SiSe2 (space group I-42d) / GGA-PBEsol / formation energy per atom -0.4 eV atom⁻¹; vs experimental value: SiSe2 (Ibam): formation enthalpy = -180 kJ/mol, or -0.61 eV/atom (298 K, thermochemical tables)
B2S2Te, free-standing 2D crystal, bilayer, 180° twist, S on top of B / revPBE+D3(BJ) / density of states N(E) averaged over approximately EF ± 0.2 eV 0.289 states/eV per atom
SbNbC2, sheet, two layers, turned 180°, Sb over C / PBE+D3(BJ) / bilayer binding energy 0.374 J m-2
InGaSbAs (space group No. 160) / GGA-PBE (remark: doubtful: it includes the strain energy of another functional's geometry) / formation energy per atom -0.2 eV atom⁻¹
RuCo4 intermetallic (space group No. 12) / r²SCAN / density of states N(E) averaged over approximately EF ± 0.4 eV 0.868 states/eV per atom / spin polarisation of the electronic states near the Fermi level -36.68 % / maximum local spin moment 1.937 Bohr magnetons
Al2LaSbO6 (space group P4/mmm), 2 + 2 superlattice / r²SCAN / conduction-band effective mass 0.54 mₑ
tantalum niobium carbide TaNbC2 (space group No. 25) / DFT-LDA / density of states N(E) averaged over approximately EF ± 0.4 eV 0.752 states/eV per atom
Ni3Sn2Bi2 intermetallic (space group No. 8) / GGA-PBEsol / mean atomic volume 19 A^3/atom
hafnium vanadium oxide HfVO4 (space group No. 65), (1+1) SL / GGA-PBEsol / formation energy per atom -2.9 eV atom⁻¹
TiNbCo2Pt2Al2 (space group No. 47), (2+2) SL / MACE-MPA-0 (machine-learned potential) / mean atomic volume 14 A^3/atom
Ru2SiP (space group No. 26) / GGA-PBEsol / density of states N(E) averaged over approximately EF ± 0.4 eV 0.409 states/eV per atom
CsSnIClBr (space group Pmmm), 3 + 3 superlattice / PET-OMat-S (machine-learned potential) / formation energy per atom -1.3 eV atom⁻¹